Calculated properties

1. Hf2ZrS6 in C2/m: PBE+D3(BJ) lowest optical phonon at the zone centre (negative if imaginary) 55.79 cm⁻¹
2. Co3Pd in Imm2, (100) surface, 5.1 Å film: PBE density of states within about 0.2 eV of the Fermi level 1.217 states/eV per atom, spin polarisation near the Fermi level -74.17 %, largest spin moment on one atom 1.964 μB
3. YNbO4 in Imm2, (010) surface, 6.6 Å film: HSE06@PBE calculated smallest direct gap 5.615 eV [measured: bulk YNbO4 (C2/c): band gap 4.4 eV (transmittance)]
4. CdHgSSe in P3m1, #156, Sb_Se, 1/9 substitution: PBEsol lattice constant a 4.235 Å, lattice constant c 6.979 Å, mean distance from the doped site to its 4 nearest neighbours 2.729 Å, change in volume per atom 0.929 %
5. NiCuAl in I4mm, #107, (100)-oriented surface, 4.4 Å thick layer: PBEsol surface energy 2.20 J/m2
6. GaN in R-3m, #166: r²SCAN highest zone-centre vibration of the computed cell 841.5 cm⁻¹
7. MoSi2 in Fmmm, #69, neutral Si_Mo, biaxially strained by +0.75% in the (110) plane, supercell of 27 atoms, silicon-rich: MACE-MPA-0 (machine-learned potential) formation energy 2.88 eV
8. InGaNSb in R3m, #160, (11-20)-oriented surface, 5.8 Å thick layer: PBEsol surface energy 0.50 J/m2
9. W2MoSi6 in Fmmm, #69: PBE lowest optical phonon at the zone centre (negative if imaginary) 136.0 cm⁻¹
10. BeZnSTe in Cm, #8: HSE06@PBE calculated band gap 2.49 eV
11. Mn2FeSn in Ama2, #40, (100)-oriented surface, 4.2 Å thick layer: PBEsol surface energy 1.66 J/m2
12. SnGeSe4 in P-3m1, #164, neutral Sn_Se (next to 3 Sn), 24-atom cell, μi = μi(pure element): vdW-DF-C09 (remark: doubtful: it includes the strain energy of another functional's geometry) formation energy 0.10 eV
13. SnGeSiN4 in Pm, #6, Bi_Ge (site 2 of 2), 1/4 substitution: r²SCAN (remark: doubtful: it includes the strain energy of another functional's geometry) substitution energy 3.32 eV
14. Zn2SSe in R3m, #160, neutral V_Zn (next to 3 S and 1 Se), periodic cell with 28 atoms: PBE (remark: doubtful: the moment doesn't fit the electron count, so bands are partly filled on this k-mesh) net spin moment of the cell 0.521 μB, largest spin moment on one atom 0.076 μB
15. InGaAlAs3 in P3m1, #156: MACE-MPA-0+D3(BJ) (machine-learned potential) volume 24.6 Å³/atom
16. SnSi5C6 in P3m1, #156, neutral C_i, periodic cell with 36 atoms: PBE net spin moment of the cell 2 μB, largest spin moment on one atom 0.242 μB
17. Ga5AlN6 in Cm, #8: SevenNet-l3i5 (machine-learned potential) shear modulus (Hill average) 97.50 GPa, Young's modulus (Hill average) 246.9 GPa, Poisson's ratio (Hill average) 0.266, Vickers hardness (empirical estimate) 14.72 GPa, longitudinal speed of sound in a polycrystal 7.449 km/s, transverse speed of sound in a polycrystal 4.206 km/s
18. rhombohedral BaTiO3 in R3m, #160, neutral V_Ba, (0001)-oriented, in-plane biaxial strain of +1.2%, supercell size 35 atoms: PBE mean outward shift of the defect site's first shell of neighbours 0.047 Å, largest shift of a host atom 0.093 Å
19. Sc4InN5 in I4/mmm, (110) surface, 6.8 Å film: PBE calculated smallest direct gap 1.015 eV
20. TaSiC2 in P3m1, As substituting for C (next to 1 Si and 3 Ta), 1 in 16: MACE-MPA-0 (machine-learned potential) substitution energy 1.18 eV
21. molybdenite (MoS2) in P6_3/mmc, #194: HSE06 calculated widest gap near the Fermi level 1.341 eV, calculated gap between filled and empty levels 1.341 eV
22. SnPtSSe3 in Pm, #6: r²SCAN+D3(BJ) formation energy -0.47 eV/atom
23. monoclinic SrC2, neutral Sr_i, Sr-rich environment, 24 atoms per supercell: LAK (remark: doubtful: it includes the strain energy of another functional's geometry) formation energy 3.86 eV
24. ScIn3, (111)-oriented slab, about 13 Å thick, with aluminum in place of the outermost indium: PBEsol density of states within about 0.2 eV of the Fermi level 0.516 states/eV per atom
25. Hf2ZrS2Se4, sheet: r²SCAN electron affinity 5.10 eV
26. IrAgSi2 in Pmn2_1, #31: r²SCAN volume 15.3 Å³/atom
27. Li4Al3GaO8 in P1, #1: PBEsol hole mass (harmonic mean over directions) 3.482 m_e, energy of mixing from LiGaO2 and LiAlO2 in the Pna21 structure 1.869 meV/atom
28. MnFePtGa in F-43m, #216, (110)-oriented surface, 6.3 Å thick layer: PBEsol magnetic moment 1.57 μB/atom
29. InGa3Se3S in P3m1, #156, Ge_Ga (next to 1 In and 3 Se), 1/12 substitution: MACE-MPA-0+D3(BJ) (machine-learned potential) substitution energy 0.96 eV
30. PtPd2 in I4/mmm, (001) surface, 11.9 Å film: PBEsol (remark: doubtful: it includes the strain energy of another functional's geometry) surface energy 1.91 J/m2
31. Li2TaNbO6 in R3, #146, neutral V_Li (site 2 of 2), 40-atom cell, μi = μi(pure element): PBEsol formation energy 5.16 eV
32. YSc5N6 in C2/m, (100) surface, 4.9 Å film: LDA work function 3.77 eV